SevenNet-l3i5 (machine-learned potential) run on NbW₂TiC₄ (space group Pmm2, No. 25), at 15 GPa finished: cell volume per atom = 10.1 Å³/atom
PET-MAD-S 1.6 (machine-learned potential) run on GaAlNBi (space group Pmm2) finished: cell volume per atom = 19.4 Å³/atom
GFN1-xTB (tight binding) run on PbSi₃C₂Ge₂ (space group P3m1, No. 156), at 4 GPa finished: cell volume per atom = 16.7 Å³/atom
MS2 run on cubic antiperovskite Ca₃SiO finished: cell volume per atom = 20.8 Å³/atom [measured: Ca3SiO (Pnma): volume = 20.98 Å³/atom (diffraction)]
PBE+D3(BJ) run on NbS₂ (space group P3̄m1, No. 164) finished: cell volume per atom = 18.2 Å³/atom
LDA run on Mo₃TiTe₈ (space group P6̄m2, No. 187) finished: cell volume per atom = 24.7 Å³/atom
SevenNet-0 (machine-learned potential) run on vacancy-ordered double perovskite Rb₂SeBr₆ (space group Fm3̄m, No. 225) finished: cell volume per atom = 35.7 Å³/atom
GGA-PBEsol run on CdTiPAs (space group R3m) finished: cell volume per atom = 24.1 Å³/atom
rev-vdW-DF2 run on WNbSe₂Te₂ (space group P6̄m2, No. 187) finished: cell volume per atom = 23.5 Å³/atom
GGA-PBE run on rock-salt TiC (space group Fm3̄m, No. 225), +1% biaxial strain in the (111) plane finished: cell volume per atom = 10.3 Å³/atom [measured: unstrained TiC (Fm-3m): volume = 10.13 Å³/atom (diffraction)]
r²SCAN run on Sr2N (space group R-3m), +1% uniaxial strain along [0001] finished: cell volume per atom = 30.2 Å³/atom
r²SCAN run on α-Sn (space group Fd-3m) finished: cell volume per atom = 35.4 Å³/atom [measured: volume = 34.19 Å³/atom (diffraction)]
r²SCAN run on Sc4AlN5 (space group R-3m) finished: cell volume per atom = 10.8 Å³/atom
PET-OMAD-S (machine-learned potential) run on CaHfO2F2 (space group R3m), -1.6% uniaxial strain along [11-20] finished: cell volume per atom = 12.0 Å³/atom
MACE-MPA-0 (machine-learned potential) run on Cd₅PbS₂Se₄ (space group Cm, No. 8) finished: cell volume per atom = 30.4 Å³/atom
revPBE run on Al₄SbAs₃ (space group Pmm2, No. 25) finished: cell volume per atom = 25.5 Å³/atom
r²SCAN run on NaCl-type InSb finished: cell volume per atom = 28.2 Å³/atom [measured: InSb (F-43m): volume = 34.12 Å³/atom (diffraction)]
PBE+D3(BJ) run on Sn₂VS₃Se₃ (space group P3m1, No. 156), -1% biaxial strain in the (0001) plane finished: cell volume per atom = 21.8 Å³/atom
PET-OMat-S (machine-learned potential) run on RuV3O8 (space group Cmmm), -0.5% uniaxial strain along [001] (remark: doubtful: it relaxed to a cell whose proportions differ from the given one's by over 8%) finished: cell volume per atom = 10.4 Å³/atom
PET-OMat-S (machine-learned potential) run on Ga₂InN₃ (space group P3m1, No. 156) finished: cell volume per atom = 13.2 Å³/atom
GGA-PBE run on NbHfN₂ (space group P4/mmm, No. 123) finished: cell volume per atom = 11.3 Å³/atom
GGA-PBE run on AlInN₂ (space group P3m1, No. 156), +1% uniaxial strain along [0001] finished: cell volume per atom = 13.5 Å³/atom
r²SCAN run on Rh, at 10 GPa finished: cell volume per atom = 13.3 Å³/atom [measured: Rh (Fm-3m) at ambient pressure: volume = 13.75 Å³/atom (diffraction)]
r²SCAN run on WS₃ (space group Pm3̄m, No. 221) finished: cell volume per atom = 25.3 Å³/atom